Computed values

When Fe<sub>9</sub>Pt<sub>2</sub>Ge (Cmmm, no. 65) (under uniaxial strain of -1% in the [100] direction) is calculated with PET-OMat-S (machine-learned potential), the volume per atom is 12.7 A^3/atom.
We ran DFT-r2SCAN on KMgP (P4/nmm) and found that its volume per atom is 24.9 A^3/atom.
When layered hexagonal AlN (P63/mmc) (+2.4% uniaxial strain along [0001]) is calculated with DFT-PBE, the volume per atom is 10.1 A^3/atom. Measurements on unstrained AlN (P63mc) find a volume of 10.43 Å³/atom (diffraction).
When B2 CoAl (Pm-3m, no. 221) is calculated with DFT-PBEsol, the volume per atom is 11.3 A^3/atom.
When MoAsBr (R3m, no. 160) (2 GPa) is calculated with DFT (LDA), the volume per atom is 18.7 A^3/atom.
We ran SevenNet-l3i5 (machine-learned potential) on Al<sub>2</sub>Co (P-3m1, no. 164) and found that its volume per atom is 13.1 A^3/atom.
We ran MACE-MPA-0 (machine-learned potential) on Ca<sub>3</sub>In<sub>2</sub>As<sub>4</sub> (Pnnm, no. 58) (under biaxial strain of -1.5% in the (010) plane) and found that its volume per atom is 26.1 A^3/atom.
When Si3Ge2Sn (Imm2) (-1.2% biaxial strain in the (001) plane) is calculated with DFT-r2SCAN, the volume per atom is 22.8 A^3/atom.
We ran RPBE on CuIn<sub>2</sub> (P-3m1, no. 164) (4 GPa) and found that its volume per atom is 20.6 A^3/atom.
When SbFeO<sub>3</sub> (R3c, no. 161) (NSP calculation) is calculated with DFT (LDA), the volume per atom is 10.3 A^3/atom.
When TiTa (Cmmm, no. 65) (under biaxial strain of +0.5% in the (010) plane) is calculated with DFT-r2SCAN, the volume per atom is 17.6 A^3/atom.
When Ag<sub>2</sub>Mg<sub>2</sub>CO (R3m, no. 160) is calculated with MACE-MPA-0 (machine-learned potential), the volume per atom is 14.3 A^3/atom.
We ran DFT-PBE on Ba<sub>2</sub>ZrSi<sub>2</sub>O<sub>8</sub> (P4bm, no. 100) (under biaxial strain of -1.5% in the (001) plane) and found that its volume per atom is 15.6 A^3/atom.
When La2Mn10Ni (I4/mmm) is calculated with DFT-PBE, the volume per atom is 16.0 A^3/atom.
We ran PET-OMat-S (machine-learned potential) on vacancy-ordered double perovskite Rb<sub>2</sub>MoCl<sub>6</sub> and found that its volume per atom is 30.1 A^3/atom.
We ran DFT-PBE on Pb4SnSe5 (I4/mmm) and found that its volume per atom is 29.6 A^3/atom.
We ran DFT-PBE on LiCr2InF8 (I422) (+2.4% biaxial strain in the (001) plane) and found that its volume per atom is 12.6 A^3/atom.
We ran DFT (LDA) on La2MoSbSe2 (P-4m2) and found that its volume per atom is 25.1 A^3/atom.
When ZnTeO<sub>4</sub> (P2/c, no. 13) is calculated with DFT-PBE, the volume per atom is 11.7 A^3/atom.
We ran DFT-PBEsol on Cu<sub>2</sub>HgBr<sub>4</sub> (I-42m, no. 121) and found that its volume per atom is 26.6 A^3/atom.
When Hf<sub>2</sub>TiNb<sub>3</sub>N<sub>6</sub> (P3m1, no. 156) is calculated with DFT (LDA), the volume per atom is 10.4 A^3/atom.
When KSrCO<sub>3</sub>F (P-6m2, no. 187) is calculated with DFT-PBE, the volume per atom is 16.7 A^3/atom. In the lab, it shows a volume of 16.07 Å³/atom (293 K, diffraction).
We ran MACE-MPA-0 (machine-learned potential) on Ca5OS4 (I4/mmm) and found that its volume per atom is 21.8 A^3/atom.
When Li<sub>2</sub>NbBiO<sub>6</sub> (R3, no. 146) (under uniaxial strain of -1% in the [0001] direction) is calculated with DFT (LDA), the volume per atom is 11.2 A^3/atom.
We ran optB88-vdW on Rb<sub>2</sub>BrCl (P4/mmm, no. 123) and found that its volume per atom is 32.1 A^3/atom.
We ran DFT-PBEsol on Sr<sub>2</sub>HfTiO<sub>6</sub> (P4/mmm, no. 123) (4 GPa) and found that its volume per atom is 12.6 A^3/atom.
We ran RPBE on ScCuS2 (P3m1) and found that its volume per atom is 19.1 A^3/atom. In experiments on ScCuS2 (P3m1), the volume is 18.40 Å³/atom (diffraction).
We ran DFT-PBEsol on TiWO<sub>5</sub> (Pm, no. 6) (5 GPa) and found that its volume per atom is 11.5 A^3/atom.
We ran optB88-vdW on infinite-layer SrFeO2 (P4/mmm) (spins alternating (100) planes) and found that its volume per atom is 13.5 A^3/atom. In experiments on SrFeO2 (P4/mmm), the volume is 13.84 Å³/atom (diffraction).
We ran DFT-PBE on B20 MnSi (P2<sub>1</sub>3, no. 198) and found that its volume per atom is 11.5 A^3/atom. When it is measured, the volume is 11.84 Å³/atom (diffraction).
We ran PET-MAD-S 1.6 (machine-learned potential) on AlB<sub>4</sub>Sb<sub>5</sub> (R3m, no. 160) and found that its volume per atom is 20.0 A^3/atom.
We ran optB88-vdW on LaPd2Sb2 (P4/nmm) and found that its volume per atom is 24.0 A^3/atom.